| compound | space group | system | functional | remark | E<sub>vac</sub> − E<sub>VBM</sub> [eV] | observed |
|---|---|---|---|---|---|---|
| 3R-MoSSe | - | 2D form, 2-layer-thick film | PBE+D2 | doubtful | 5.77 | - |
| SnO2 | P3121 | (0001) surface, 8.5 Å film | r2SCAN | - | 7.72 | SnO2 (P42/mnm): ionisation energy = 8.6 eV |
| ordered Ge<sub>0.25</sub>Si<sub>0.75</sub>(001) slab | #12 | d<sub>slab</sub> = 6.7 Å, hydrogen termination | HSE06@PBE | - | 5.63 | - |
| YTaO<sub>4</sub>(010) slab | #14 | t<sub>film</sub> = 9.9 Å | PBE | - | 7.32 | - |
| alpha-SnS | Pnma | sheet, 2 layers | HSE06@PBE | - | 4.80 | SnS (Pnma): ionisation energy = 4.71 eV (single crystal, 300 K, XPS) |
| ordered Ge<sub>0.5</sub>Si<sub>0.5</sub>O<sub>2</sub>(100) slab | #31 | t<sub>film</sub> = 5.6 Å | PBE | - | 8.03 | - |
| BiSbTe<sub>3</sub> | - | 2D form | LDA | - | 5.45 | - |
| PbSnSTe(11-20) slab | #160 | t<sub>film</sub> = 8.6 Å | r2SCAN | - | 4.63 | - |
| GeBi2Te4 | R-3m | sheet, 2 layers | rev-vdW-DF2 | - | 5.04 | - |
| GaS | #160 | 2D form, 4-layer-thick film | r2SCAN | - | 5.94 | GaS (P63/mmc): ionisation energy = 6.5 eV (ultraviolet photoemission in ultrahigh vacuum) |
| ordered Ga<sub>0.2</sub>Al<sub>0.8</sub>Sb(11-20) slab | #160 | t<sub>film</sub> = 8.7 Å | PBEsol | - | 4.82 | - |
| rutile GeO2 | P42/mnm | (101) surface, 9.7 Å film | HSE06@PBE | - | 8.82 | - |